First-principles data

crystal & symmetry & system & functional & remark & volume [Å³/atom] & measured \\
\hline
Hf7Si & I4/mmm & - & LAK & - & 21.8 & - \\
beta-InSe & - & ε_[0001] = +1%, uniaxial & rVV10 & - & 31.0 & - \\
Rh2SiAs & Pmc21 & - & r2SCAN & - & 14.7 & - \\
Au3Bi & I4/mmm & - & PET-OMat-S (machine-learned potential) & - & 20.9 & - \\
Ba3ZnSe4 & R-3c & - & AM05 & - & 32.2 & - \\
RbKZnSe & F-43m & - & AM05 & - & 30.7 & - \\
CdPdPtGe2 & I-4m2 & - & MACE-MPA-0 (machine-learned potential) & doubtful: it relaxed to a cell whose proportions differ from the given one's by over 8% & 18.8 & - \\
Ge2N2O & Imm2 & - & LDA & - & 13.3 & Ge2N2O (Cmc21): volume = 13.68 Å³/atom (diffraction) \\
HfMoSn2S8 & C2/m & +1.6% (001) biaxial strain & PET-OMAD-S (machine-learned potential) & - & 22.9 & - \\
LaF2I & R-3m & -1.5% biaxial strain in the (0001) plane & r²SCAN+D3(BJ) & - & 21.6 & - \\
Pb5SnTe6 & C2/m & - & GFN1-xTB (tight binding) & - & 29.2 & - \\
CoNi4Al5 & P3m1 & at p = 2 GPa & r2SCAN & doubtful & 12.4 & - \\
C2H6Zn & P21/c & - & PET-MAD-S 1.6+D3(BJ) (machine-learned potential) & - & 9.4 & volume = 10.61 Å³/atom (150 K, diffraction) \\
TiIr2B4 & Immm & - & r2SCAN & - & 9.5 & - \\
Sn3Se5Te & R3 & - & rev-vdW-DF2 & - & 27.2 & - \\
KLiNb2O6 & R3 & - & LDA & - & 14.1 & - \\
CoAg2Al2 & Imm2 & - & r2SCAN & - & 14.8 & - \\
CuSe & R3m & - & SevenNet-0 (machine-learned potential) & - & 20.9 & CuSe (P63/mmc): volume = 19.31 Å³/atom (diffraction) \\
TlBiS2 & R3m & - & HSE06 & - & 27.7 & TlBiS2 (R-3m): volume = 26.59 Å³/atom (295 K, diffraction) \\
rhombohedral Bi & R-3m & - & PBEsol & - & 34.3 & volume = 35.07 Å³/atom (78 K, diffraction) \\
TiCoRhSi & Cmmm & +2% biaxial strain in the (001) plane & r2SCAN & - & 13.0 & - \\
V4Pd5Pt3 & C2 & - & PET-OMat-S (machine-learned potential) & - & 14.5 & - \\
Sc4CoCu2Ga & R-3m & -2.4% (10-10) biaxial strain & HSE06 & - & 16.6 & - \\
hexagonal WC & P-6m2 & - & MS-PBEl & - & 10.4 & volume = 10.32 Å³/atom (diffraction) \\
Nb4ZnC2As & P-6m2 & - & PBEsol & - & 14.1 & - \\
YInOTe2 & P4/nmm & - & r2SCAN & - & 26.5 & - \\
RhPdIn2 & P4/mmm & P4/mmm site ordering, fraction of unlike pairs = 67% & r2SCAN & - & 16.9 & - \\
InGa7Se5S3 & P3m1 & -4.5% (0001) biaxial strain & r²SCAN+D3(BJ) & - & 22.4 & - \\
Nb2ZrSeTe5 & P3m1 & -2.4% (0001) biaxial strain & r²SCAN+D3(BJ) & - & 26.1 & - \\
Ga6P4SbAs & C222 & - & GFN1-xTB (tight binding) & - & 23.7 & - \\
Ti3Te4 & C2/m & at p = 3 GPa & PBEsol & - & 22.1 & - \\
SnPbMg2Se2Te2 & P3m1 & - & PET-OMAD-S (machine-learned potential) & - & 31.1 & - \\